Calculated properties

We ran r2SCAN+rVV10 on Pd4AlGa3 (Im-3m) and found that its volume per atom is 14.3 A^3/atom.
We ran r2SCAN on Y₂CuZnSb₂O₂ (P4̄m2) and found that its volume per atom is 19.0 A^3/atom.
In experiments on Li3P (P63/mmc) at ambient pressure, the volume is 14.63 Å³/atom (167 K, diffraction). When hexagonal Li₃P (at 3 GPa) is calculated with r2SCAN (remark: doubtful), the volume per atom is 13.6 A^3/atom.
We ran PET-OMat-S+D3(BJ) (machine-learned potential) on pyrite-type ZnO₂ (+0.5% biaxial strain in the (110) plane) and found that its volume per atom is 10.0 A^3/atom.
When InGa₂Al₃As₄BiSb (Cm) is calculated with PBEsol, the volume per atom is 26.0 A^3/atom.
When Ge₃Si₄C₇ (R3m) is calculated with HSE12s+SOC, the volume per atom is 10.9 A^3/atom.
When ordered CuS₀.₂₅Se₀.₂₅Te₀.₅ (P3m1) (+2% biaxial strain in the (10-10) plane) is calculated with HSE06, the volume per atom is 21.2 A^3/atom.
Experimentally, ScPd (Pm-3m) has a volume of 17.69 Å³/atom (diffraction). When ScPd (Pm-3m) is calculated with BLYP, the volume per atom is 18.8 A^3/atom.
We ran r2SCAN on AgHfPd (P4/nmm) and found that its volume per atom is 17.9 A^3/atom.
We ran PET-OMAD-S (machine-learned potential) on NiCu4 (I4/m) (+1.2% biaxial strain in the (001) plane) and found that its volume per atom is 11.1 A^3/atom.
When MgInBr₂Cl (P4/mmm) is calculated with LDA, the volume per atom is 25.6 A^3/atom.
When ordered CaZn₀.₇₅Hg₀.₂₅As (P1) is calculated with HISS, the volume per atom is 23.6 A^3/atom.